Rh₂Ir₃ (I4/mmm, #139) by DFT (r2SCAN) → bulk modulus B 340 GPa
Pd₄Te₃Br₄ (P1̄, #2) by r2SCAN+rVV10 → bulk modulus B 24 GPa
ScPtGe (Pnma) by r2SCAN+rVV10 → bulk modulus B 152 GPa
Ti₈C₃N (P6₃mc, #186) by DFT (r2SCAN) → bulk modulus B 164 GPa
Tl2Ti2O7 (Fd-3m) by DFT (r2SCAN) → bulk modulus B 181 GPa
Nb₅Al (Cmmm, #65) by DFT (r2SCAN) → bulk modulus B 167 GPa
fcc Co by DFT (r2SCAN) → bulk modulus B 212 GPa [lab value: bulk modulus = 187 GPa (fcc)]
alpha-Li₂O by DFT (r2SCAN) → bulk modulus B 87 GPa [lab value: bulk modulus = 82 GPa (300 K, from elastic constants by inelastic neutron scattering)]
Li₄Mn₃V₃Sb₂O₁₆ (P1, #1) by r2SCAN+U → bulk modulus B 139 GPa
V3W5 (P4/mmm) by DFT (r2SCAN) → bulk modulus B 274 GPa
Sc₆ReO₁₂ (R3̄, #148) by DFT (r2SCAN) → bulk modulus B 179 GPa
YRh₂Si₂ (I4/mmm, #139) by DFT (r2SCAN) → bulk modulus B 165 GPa